How well do first-principles methods describe C6H8Br2O2S (P-1)?

Volume. Calculations give 11.9 Å³/atom with r2SCAN+rVV10. In the lab it is 12.26 Å³/atom (100 K, diffraction).